GaBP2 (space group No. 115)
functional: LAK
mean atomic volume: 16.1 Å3/atom

VWC2 (space group No. 187)
functional: RPBE
remark: doubtful: it includes the strain energy of another functional's geometry
formation energy from the elements: -0.17 eV/atom

Zr2HfC3 (space group No. 139)
functional: PET-OMAD-S (machine-learned potential)
mean atomic volume: 12.6 Å3/atom

In3PAsSb (space group No. 44)
functional: PET-OMAD-S (machine-learned potential)
mean atomic volume: 29.2 Å3/atom

GaAlSb2 (space group R-3m)
functional: LDA
remark: without LO-TO splitting
top zone-centre optical mode: 208 1/cm

HfTi2N3 (space group I4/mmm)
functional: GGA-PBEsol
crystallographic density Dx: 8.649 g/cm³
mean nearest-neighbor separation: 2.089 Å
unit cell dimension a: 3.058 Å
c lattice constant: 12.98 Å
average nearest-neighbor distance at the 6-coordinate Ti site: 2.161 Å

wurtzite AlP (space group P63mc)
functional: GGA-PBE
formation energy from the elements: -0.63 eV/atom
expt.: AlP (F-43m): formation enthalpy = -166.5 kJ/mol (single crystal, 298 K)

Ga2Ca (space group No. 166)
functional: GGA-PBEsol
remark: doubtful
c lattice constant: 17.73 Å

T2-Al2MgC2, +1% [11-20] uniaxial strain
functional: PBEsol+D3(BJ)
remark: doubtful
hole effective mass mh* harmonically averaged over directions: 0.604 m₀

rock-salt calcium monoselenide
functional: PBEsol on HSE06 bands+SOC
μn (directional avg., T = 300 K): 74.58 cm²/Vs
electron mobility parallel to the applied stress at 300 K: 74.58 cm²/Vs
average μe perpendicular to the stress direction at T = 300 K: 74.58 cm²/Vs
orientation-averaged mobility of holes at 300 K: 45.04 cm²/Vs
hole mobility along the stress direction at 300 K: 45.04 cm²/Vs
average hole mobility perpendicular to the stress at 300 K: 45.04 cm²/Vs

HfSiC2 (space group No. 156), -0.8% [1-100] uniaxial strain
functional: GGA-PBEsol
polycrystalline P-wave velocity: 5.863 km s⁻¹
isotropic aggregate VS: 2.863 km s⁻¹
Debye temperature from elastic constants: 407.2 K

Cu2La (space group No. 191)
functional: GGA-PBEsol
unit cell dimension a: 4.273 Å
c lattice constant: 3.750 Å
crystallographic density Dx: 7.449 g/cm³
mean nearest-neighbor separation: 2.678 Å
smallest first-neighbour distance of copper: 2.467 Å
longest Cu–neighbour distance in the first coordination sphere: 2.467 Å
expt.: a = 4.346, c = 3.82 Å (300 K, powder X-ray diffraction)